Benchmark for Bi4MnS7 (C2/m)

Volume: lab: 24.44 Å³/atom (293 K, diffraction) | calculated: r²SCAN 24.83 Å³/atom; r²SCAN+rVV10 24.17 Å³/atom; GGA-PBE 25.09 Å³/atom